DFT results

With HSE06, we obtain for Be2B2O5 [Imm2, No. 44] (temperature: 300) a κL along c at room temperature (HSE06, phonon BTE) of 59.04 W m-1 K-1. Calculations on ScPt2Zn [I4/mmm] (spin-orbit: if heavy) with the Boltzmann equation for a metal (on r²SCAN's electron-phonon coupling, with PBEsol's spin-orbit correction) yield a phonon-limited electrical resistivity at room temperature of 8.89 micro-ohm cm, a ρph(300 K) along the best-conducting direction (r2SCAN, SOC-corrected where applicable) of 4.06 micro-ohm cm, a resistivity anisotropy ρ_max/ρ_min (r2SCAN, with any spin-orbit correction) of 5.41, an electronic mean free path ℓ at room temperature from r²SCAN, with any spin–orbit coupling correction included of 15.5 nm, a τ_Drude (300 K, r2SCAN, SOC-corrected where applicable) of 19.7 fs and an electrical resistivity of a square nanowire 8 nm wide at room temperature (r2SCAN, with any SOC correction) of 8.5 micro-ohm cm. With r²SCAN, we obtain for a (111) slab of Li2NiSn [F-43m, No. 216] (spin polarization neglected) a specific surface energy of 0.80 J/m^2. Calculations on Sc3Sb2Te [Immm, No. 71] with Ziman's formula (on r²SCAN's electron-phonon coupling, with PBEsol's spin-orbit correction) yield a relative increase in electron-phonon resistivity with temperature at room temperature in r²SCAN (spin-orbit correction included, if any) of 0.367 % per K. Calculations on TiNbRu2 [Pm-3m] with r²SCAN yield a formation energy from the elements of -0.54 eV/atom. With r²SCAN+rVV10, we obtain for a (01-13) slab of Sb5Te4 [P-3m1, No. 164] a work function φ of 4.28 eV. Calculations on PbPo (lead polonide) [P63/mmc, No. 194] with r²SCAN+rVV10 yield a formation energy from the elements of -0.23 eV/atom. Calculations on Zr2CS MAX phase [P63/mmc] with r²SCAN yield a ρph(300 K) along the best-conducting direction (r2SCAN, SOC-corrected where applicable) of 13.40 micro-ohm cm. With r²SCAN+DMFT at 600 K with no U on the anions, paramagnetic, we obtain for Sc2TiN3 [Immm, No. 71] (double counting: following, bands: r2scan, kelvin: 600, wavelength: 633) a lowest plasmon energy (DMFT, best-conducting or mean polarization) of 1.83 eV. Calculations on Li3B2C6 [P6/mmm] with r²SCAN yield a cell volume per atom of 7.7 Å3/atom. Calculations on Sr5Bi3O12 [P-1] with r²SCAN yield a vF (rms) of 2.43 10⁵ m/s, an a-axis plasma frequency of 0.99 eV, a b-axis plasma frequency of 1.79 eV and a plasma frequency for light polarized along c of 0.32 eV. As measured, BS (R-3m) has a band gap of 3.1 eV (rhombohedral layered r-BS, powder, 300 K, UV-visible absorption spectroscopy). With HSE06, we obtain for r-boron monosulfide a calculated Eg of 2.95 eV. Calculations on Ga3Rh5O12 [C2/c] with r²SCAN yield a formation energy from the elements of -1.25 eV/atom. With r²SCAN, we obtain for ScSe (scandium monoselenide) [P63/mmc, No. 194] (spin-orbit: if heavy) a minimum eigenvalue of the electron-phonon resistivity tensor ρe-ph at room temperature of 54.09 micro-ohm cm, a resistivity anisotropy ρ_max/ρ_min of 2.39, a ρph(77 K) from Ziman's formula (r2SCAN, with any SOC correction) of 9.57 micro-ohm cm, a relative increase in electron-phonon resistivity with temperature at room temperature in r²SCAN (spin-orbit correction included, if any) of 0.367 % per K, a τ_Drude (300 K, r2SCAN, SOC-corrected where applicable) of 11.5 fs and a r²SCAN intraband plasma frequency with spin-orbit coupling correction, if any of 2.51 eV. Calculations on BeGa4S7 [C2] with r²SCAN yield a ρ_calc of 3.49 g cm⁻³, an E_compound − E_competing phases of 3 meV atom⁻¹ and a cohesive energy (E_coh) of 3.87 eV/atom. With an independent-particle absorption spectrum (r²SCAN+rVV10, shifted to HSE06's gap), we obtain for CsScP2Se6 [P213, No. 198] (remark: by direct transitions alone, 0.47 eV above the indirect gap) an optical absorption edge taken at α = 1 μm⁻¹ of 2.02 eV. With PBE0, we obtain for SrCa5O6 [C2/m, No. 12] (remark: without LO-TO splitting) a highest optical phonon frequency at Γ of 482 cm⁻¹. Calculations on a (01-15) slab of V2Mo3 [R-3m, No. 166] with r²SCAN yield a work function φ of 4.62 eV. With r²SCAN, we obtain for SrGa4Al8O19 [P63/mmc, No. 194] a cell volume per atom of 9.6 Å3/atom. Calculations on TbScSe2 [C2/m, No. 12] with r²SCAN yield a cell volume per atom of 22.2 Å3/atom. With Boltzmann transport with scattering in proportion to the density of states (r²SCAN's bands fitted to HSE06's, with spin-orbit coupling), we obtain for WTe2 (tungsten telluride) [Pnma, No. 62] a thermopower of the undoped material at 600 K with DOS-proportional scattering of -61 μV K⁻¹, an n-type Seebeck coefficient S (n = 10²⁰ cm⁻³, T = 600 K, scattering rate ∝ DOS) of -66 μV K⁻¹ and a Seebeck coefficient at 600 K and a hole concentration of 10²⁰ cm⁻³ (scattering rate proportional to the DOS) of -34 μV K⁻¹. Calculations on a (02-1) slab of C2H6B2F2 [P-1, No. 2] with r²SCAN+D4 yield a specific surface energy of 0.09 J/m^2. Calculations on PdIBr [P41212, No. 92] with r²SCAN yield a net magnetization of 0.00 Bohr magnetons per atom. Calculations on Rb2Ba2FeNb3O12 [R3m, No. 160] with PBEsol+U yield a highest longitudinal piezoelectric stress constant of 12.02 C/m², a highest longitudinal piezoelectric charge constant of 93.1 pC/N, a g33,max of 30.1 mV m/N, a maximum shear piezoelectric coefficient of 175.1 pC/N, a dh of 42.9 pC/N and a highest piezoelectric coupling k² for thickness-longitudinal vibration of 27.0 %.